Simulation summary

Within PET-OMAD-S (machine-learned potential), NbV2S3 [R32] is found to have a V/N of 13.6 A^3/atom.
Within LDA, anatase TiO2 [I41/amd] (-0.8% uniaxial strain along [001]) is found to have a V/N of 11.0 A^3/atom. Experimentally, unstrained TiO2 (I41/amd) has a volume of 11.36 Å³/atom (diffraction).